First-principles data

With HSE, we obtain for a (11-20)-oriented surface of ordered TlCl0.5Br0.5 (space group R-3m) (9.1-Å-thick slab) a calculated E_g (direct) of 3.754 eV.

With PBE+D3(BJ), we obtain for the (100) surface of BaZnAsF (space group P4/nmm) (4.2 Å film) a calculated E_g (direct) of 1.049 eV.

Calculations on Li2HfO3 (lithium metahafnate) (space group C2/m) with HSE06@PBE yield a calculated E_g (direct) of 6.484 eV.

With rVV10, we obtain for alpha-stannous sulfide a calculated E_g (direct) of 1.082 eV. In experiments on it, the smallest direct gap is 1.3 eV (alpha-SnS, orthorhombic Pnma, single crystal, 300 K, spectroscopic ellipsometry).

Calculations on Cd2HgSSe2 (space group Imm2) with PBE+D3(BJ) yield a calculated E_g (direct) of 0.154 eV.

Calculations on a (11-20)-oriented surface of ordered Mg0.5Zn0.5Te (space group P3m1) (6.6-Å-thick slab) with HSE06@PBE yield a calculated E_g (direct) of 3.126 eV.

Calculations on a (11-20) film of YAlO3 (about 11 Å thick (on the ordered crystal's own axes)) with DFT-LDA yield a calculated E_g (direct) of 3.954 eV.

With HSE06@PBE, we obtain for a (1 0 0)-oriented surface of GaAlS3 (space group C2/m) (7.6-Å-thick slab) a calculated E_g (direct) of 2.349 eV.